Computed values

compound & symmetry & case & method & remark & result & experiment \\
\hline
Zn$_{2}$Cu$_{5}$O$_{7}$ & C2/m & - & WC & - & net moment 0.01 μB per atom & - \\
Hf3ZrN4 & I4/mmm & - & PET-OMat-S (machine-learned potential) & - & lowest optical phonon at the zone centre (negative if imaginary) 99.02 cm⁻¹ & - \\
Ti2GeO6 & C222 & - & GGA-PBE & without LO-TO splitting & top optical phonon 968 cm⁻¹ & - \\
Ca$_{2}$F$_{3}$Cl & R3m & - & HSE06@PBE & - & computed band gap 7.29 eV & - \\
W3GeSi5 & Fmm2 & -3% uniaxial strain along [001] & r²SCAN & - & volume 13.4 Å³ per atom & - \\
NbSiC$_{2}$ & P$\bar{4}$m2 & - & GGA-PBE & - & density of states within about 0.2 eV of the Fermi level 0.657 states/eV per atom; mean Fermi velocity 3.355 10⁵ m/s; Drude plasma energy (mean over directions) 4.485 eV; Drude plasma energy (in the basal plane) 4.828 eV; Drude plasma energy (along c) 3.706 eV; resistivity times mean free path, ρλ (mean over directions) 10.37 10⁻¹⁶ Ω m² & - \\
CsCl-type RuSi & Pm$\bar{3}$m & - & r²SCAN & without LO-TO splitting & top optical phonon 235 cm⁻¹ & - \\
Pd$_{3}$Ni$_{5}$ & I4/mmm & (001) plane strained biaxially by -0.5% & GGA-PBE & - & net moment 0.59 μB per atom & - \\
ordered MoS$_{1.5}$Se$_{0.5}$ & Pmm2 & (010) plane strained biaxially by +1.2% & GFN1-xTB (tight binding) & doubtful: it relaxed to a cell whose proportions differ from the given one's by over 8% & volume 18.8 Å³ per atom & - \\
ordered Sn$_{0.4}$Si$_{0.6}$C & Cm & - & GGA-PBE & doubtful & hole mass (harmonic mean over directions) 0.605 m_e & - \\
Sb$_{2}$Te$_{3}$ & R$\bar{3}$m & ε = +1.5% along [11$\bar{2}$0], all other strain components zero & HSE & doubtful: the step to a band edge, which was taken from another method's bands, may not hold here & computed band gap 0.00 eV & unstrained Sb2Te3 (layered quintuple-layer structure, R-3m): band gap = 0.2 eV (scanning tunneling spectroscopy) \\
gamma′-Co$_{4}$N & - & - & r²SCAN & - & density of states within about 0.2 eV of the Fermi level 0.976 states/eV per atom; spin polarisation near the Fermi level -79.95 %; largest spin moment on one atom 2.091 μB & Co4N (Pm-3m): ordered moment = 1.48 μB (film, for Co, 300 K, XMCD) \\
ordered Mg$_{0.5}$Zn$_{0.5}$O & P3m1 & - & r²SCAN & - & computed band gap 2.31 eV & Mg0.5Zn0.5O (alloy, P63mc): band gap = 4.5 eV (film) \\
BaSnP2O8 & C2/m & -4.5% uniaxial strain along [010] & MACE-MPA-0 (machine-learned potential) & - & energy relative to the unstrained cell 13.98 meV/atom; uniaxial stress, positive in tension -6.654 GPa & - \\
HfZrS4 & P4/nbm & - & GGA-PBE & - & density 5.342 g/cm³; mean distance to the nearest neighbour 2.514 Å; lattice constant a 6.326 Å; lattice constant c 6.182 Å; mean distance from the S site to its 2 nearest neighbours 2.590 Å & - \\
ordered Hf$_{0.25}$Zr$_{0.75}$S$_{2}$ & P$\bar{4}$m2 & - & GW (G₀W₀@PBE) & - & computed band gap 1.50 eV & - \\